DFT results

compound, space group, case, theory, result, lab value
beta-Y2Si2O7, "C2/m, #12", "(001) in-plane biaxial strain of +3%, no out-of-plane cell relaxation", DFT-PBEsol, mean nearest-neighbor separation 1.768 Å; shortest Si–X distance (X in the first shell) 1.651 Å; distance from Si to its farthest first-shell neighbor 1.659 Å, -
strontium hafnium titanium oxide Sr2HfTiO6, "Amm2, #38", -, DFT-PBE, distance from Sr to its farthest first-shell neighbor 3.153 Å, -
CsCl-type CsBr, Pm-3m, +2.4% biaxial strain in the (110) plane, DFT-PBEsol, strain energy per atom 3.618 meV/atom; direction-averaged in-plane stress σ_ip (positive for tension) 0.619 GPa, -
platinum palladium iridium silicide PtPdIr2Si4, "Pm, #6", -, optB86b-vdW, total DOS at the Fermi energy 0.145 states/eV per atom, -
CdSeMoO6, -, sheet, rSCAN, IP 8.93 eV, -
barium titanium tin oxide BaTi2SnO6, "Fm-3m, #225", -, DFT (LDA), direction-averaged hole mass m_h (harmonic mean) 0.800 m₀, -
Ga6P5As, P-4m2, +0.5% uniaxial strain along [100], PET-MAD-S 1.6 (machine-learned potential), strain energy per atom 0.171 meV/atom; uniaxial stress σ (positive in tension) 0.572 GPa, -
HgMnSSe, Cm, +1.5% biaxial strain in the (001) plane, DFT-PBEsol, highest spin magnetic moment among all atomic sites 4.095 μB; strain energy per atom 2.339 meV/atom; direction-averaged in-plane stress σ_ip (positive for tension) 1.096 GPa, -
Pb3Si3N8, R3, -, hybrid DFT (HSE06), calculated energy gap 1.36 eV, -
YFeGe2O7, "C2/m, #12", -, PBE+U, net magnetization 0.00 μB per atom, -
anti-CdCl2-type Cs2O, -, -, WC, calculated lowest direct band-gap energy E_dir 1.563 eV, "smallest direct gap 2.2 eV (powder, 4.2 K, optical absorption)"
MgHgB4C4, "P2/m, #10", -, DFT-PBE, mean atomic volume 12.6 Å3/atom, -